DFT results

Q: What does r²SCAN give for MgIn2Se4 (magnesium indium selenide) (P-42m, #111)?
A: The shear modulus (Hill average) is 17.59 GPa, the Young's modulus (Hill average) is 45.19 GPa, the elastic constant C11 is 50.96 GPa, the elastic constant C12 is 34.09 GPa and the elastic constant C13 is 25.98 GPa.

Task: estimate the LDA result for fcc argon.
Answer: electron effective mass 0.49 m_e
In the lab, it shows an electron mass of 0.45 m_e (solid, from Wannier series of CH3I impurity, impurity exciton spectra).

Task: estimate the PBEsol result for PuIn2 (Fd-3m, #227).
Answer: spin polarisation near the Fermi level 81.62 %, shear modulus (Hill average) 29.98 GPa, Young's modulus (Hill average) 77.79 GPa, elastic constant C11 107.7 GPa, elastic constant C12 42.16 GPa and elastic constant C44 28.24 GPa

Task: estimate the r²SCAN result for W4PtGaS8 (F-43m, #216).
Answer: shear modulus (Hill average) 15.63 GPa, Young's modulus (Hill average) 45.17 GPa, elastic constant C11 142.4 GPa, elastic constant C12 133.1 GPa, elastic constant C44 33.00 GPa and Poisson's ratio (Hill average) 0.445

Task: estimate the rVV10 result for C32H34N2O2S2 (P-1, #2) (under an applied pressure of 1.5 GPa) (remark: doubtful: the cell isn't fully relaxed).
Answer: calculated smallest direct gap 0.940 eV

Task: estimate the MACE-MPA-0 (machine-learned potential) result for Zr3Ta3In2 (I4mm) (remark: without LO-TO splitting).
Answer: highest zone-center phonon 158 cm-1

Q: What does optB88-vdW+SOC give for CoRu2Sb (Fm-3m) (+1% biaxial strain in the (111) plane)?
A: The magnetic moment is 0.6 μB/atom.

Task: estimate the r²SCAN result for Cr3Fe (Cmcm, #63) (remark: doubtful: it includes the strain energy of another functional's geometry).
Answer: formation energy 0.4 eV/atom

Task: estimate the vdW-DF-cx result for LaAgZn2 (Fm-3m).
Answer: volume 20 Å³/atom

Q: What does PET-OMat-S (machine-learned potential) give for In4Al3NP6 (R3m)?
A: The formation energy is -0.3 eV/atom.

Q: What does r²SCAN+D3(BJ) give for C12H14N4O6Zn (P-1, #2) (under an applied pressure of 2 GPa)?
A: The lattice constant a is 4.889 Å, the lattice constant b is 6.150 Å, the lattice constant c is 11.89 Å, the density is 2.000 g/cm³, the mean distance to the nearest neighbour is 1.176 Å and the shortest distance from Zn to its first shell of neighbours is 2.085 Å.
When C12H14N4O6Zn (P-1) is measured, b = 6.469, c = 12.343 Å (single crystal, 273 K, single-crystal X-ray diffraction, on the paper's own axes).

Q: What does HSE06 give for Mg2MoO5 (C2, #5)?
A: The calculated band gap is 3.9 eV.

Task: estimate the r²SCAN result for Zr2GeC MAX phase.
Answer: density 6.694 g/cm³, mean distance to the nearest neighbour 2.456 Å, lattice constant a 3.343 Å, lattice constant c 13.69 Å and mean distance from the Ge site to its 12 nearest neighbours 3.116 Å

Task: estimate the HSE06 result for B2 TiAu (under an applied pressure of 2.5 GPa).
Answer: density of states within about 0.2 eV of the Fermi level 0.482 states/eV per atom, spin polarisation near the Fermi level 13.69 % and largest spin moment on one atom 0.983 μB
In the lab, TiAu (Pmma) shows an ordered moment of 0.15 μB (for Ti, at 2 K, by neutron diffraction, on a polycrystal).

Q: What does HSE06 give for TeS (P1)?
A: The calculated band gap is 1.3 eV.

Q: What does PBEsol give for TaMo2N3 (R32)?
A: The lowest optical phonon at the zone centre (negative if imaginary) is 191.6 cm⁻¹.

Task: estimate the r²SCAN result for BiScTe3 (R3m, #160).
Answer: electron effective mass 0.12 m_e

Task: estimate the MS-B86bl result for Ruddlesden–Popper Sr3V2O7 (under an applied pressure of 3 GPa).
Answer: magnetic moment 0.2 μB/atom

Task: estimate the rev-vdW-DF2 result for SiTe (silicon monotelluride) (Cmc2_1, #36) (input geometry: Cmc2_1, No. 36).
Answer: bulk modulus 28 GPa

Q: What does r²SCAN give for PtAuAg10 (Cm, #8) (+1.6% uniaxial deformation along [010], cell otherwise fixed)?
A: The density of states within about 0.4 eV of the Fermi level is 0.278 states/eV per atom, the energy relative to the unstrained cell is 2.404 meV/atom and the uniaxial stress, positive in tension is 2.782 GPa.

Task: estimate the r²SCAN result for MnCo2Al (P4/mmm).
Answer: magnetic moment 1.0 μB/atom
Experimentally, MnCo2Al (phase not stated) has a saturation moment per atom of 0.99 μB (5 K, SQUID magnetometry).

Q: What does mBEEF give for Y2MnS4 (Fd-3m, #227) (+3% strain applied along the [001] axis)?
A: The hole mass (harmonic mean over directions) is 0.601 m_e, the largest spin moment on one atom is 4.492 μB, the energy relative to the unstrained cell is 4.672 meV/atom and the uniaxial stress, positive in tension is 2.028 GPa.

Task: estimate the r²SCAN+D3(BJ) result for C8H6N2S6 (P2_1/c, #14) (remark: without LO-TO splitting).
Answer: highest zone-center phonon 3169 cm-1

Task: estimate the PET-OMat-S (machine-learned potential) result for WNi2Si3 (R3m, #160).
Answer: volume 14 Å³/atom

Q: What does GW (G₀W₀@r²SCAN) give for BaBiSe2F (P4/nmm)?
A: The calculated band gap is 1.1 eV.

Task: estimate the HSE06 result for Cs2MgCdP2 (P-4m2, #115).
Answer: calculated smallest direct gap 1.591 eV

Task: estimate the vdW-DF-C09 result for Cs2GeClBr3 (Immm) (-1% biaxial strain in the (001) plane).
Answer: hole mass (harmonic mean over directions) 0.192 m_e

Q: What does HSE06 give for Ag2Cu3 (R-3m, #166)?
A: The formation energy is 0.1 eV/atom.

Q: What does r²SCAN+SOC give for Mg2RhAl3 (R-3m, #166) (under an applied pressure of 20 GPa)?
A: The density of states within about 0.2 eV of the Fermi level is 0.274 states/eV per atom.

Q: What does r²SCAN give for beta-molybdenum monoboride (Cmcm, #63) ((100)-plane biaxial strain: +1%)?
A: The volume is 10 Å³/atom.
Measurements on unstrained MoB (I41/amd) find a volume of 10.23 Å³/atom (diffraction).

Task: estimate the r²SCAN+D3(BJ) result for AlSeCl7 (P1, #1) (remark: doubtful).
Answer: hole mass (harmonic mean over directions) 6.164 m_e

Task: estimate the HSE06 result for NaGeBiTe3 (P3m1, #156) (+1% strain applied along the [0001] axis).
Answer: mean transverse strain -0.219 %